First-principles data

At the SevenNet-l3i5 (machine-learned potential) level, Cu2La2O6Sr (space group I4/mmm) (-3% uniaxial strain along [100], other dimensions held) shows an energy relative to the unstrained cell of 9.494 meV/atom and a uniaxial stress, positive in tension of -7.822 GPa.

At the HSEsol level, cubic CaTiO3 (space group Pm-3m) (+2% biaxial strain in the (001) plane) shows a computed smallest direct gap of 3.718 eV. Experiment gives unstrained CaTiO3 (orthorhombic perovskite, Pnma) a smallest direct gap of 3.5 eV (Gamma-Gamma, approximate).

According to PBE, L12 MnPd3 has a density of states within about 0.2 eV of the Fermi level of 0.901 states/eV per atom, a mean Fermi velocity of 3.438 10⁵ m/s, a spin polarisation near the Fermi level of -13.06 % and a largest spin moment on one atom of 3.861 μB. Measurements on MnPd3 (I4/mmm) find an ordered moment of 4 μB (powder, for Mn, neutron diffraction).

According to PBE, Al9NbTaTi (space group Fmm2) has a density of states within about 0.4 eV of the Fermi level of 0.272 states/eV per atom.

At the revTPSS level, Al7As2P3Sb2 (space group R3m) shows a computed band gap of 0.34 eV.

At the r2SCAN level, rock-salt potassium chloride (space group Fm-3m) shows a density of 1.991 g/cm³, a mean distance to the nearest neighbour of 3.144 Å, a lattice constant a of 6.289 Å and a mean distance from the Cl site to its 6 nearest neighbours of 3.144 Å. When it is measured, the density is 1.98 g/cm³ (cubic, 298 K) and a = 6.285 Å (sylvine).

At the PBE+D3(BJ) level, SnPtS4 (space group P2/m) shows a mean distance from the S site to its first shell of neighbours of 2.475 Å.

At the PBEsol level, HgZnS2 (space group Cm) (+3% uniaxial strain along [010], other dimensions held) shows a hole mass (harmonic mean over directions) of 0.230 m_e, an energy relative to the unstrained cell of 5.576 meV/atom and a uniaxial stress, positive in tension of 2.739 GPa.

According to r2SCAN, Fe3Mn (space group P-6m2) has a density of states within about 0.2 eV of the Fermi level of 1.157 states/eV per atom and a mean Fermi velocity of 3.267 10⁵ m/s.

At the PBE+D3(BJ) level, BiF12K2Sb (space group Cmmm) (-1.5% uniaxial strain along [100]) shows an energy relative to the unstrained cell of 0.322 meV/atom and a uniaxial stress, positive in tension of -0.411 GPa.

At the PBEsol level, Sr3Si2Sb4 (space group C2/c) (remark: without LO-TO splitting) shows a highest zone-center phonon frequency of 429 cm-1.

At the PBE level, PbClI (space group F-43m) shows a formation energy of -0.90 eV/atom.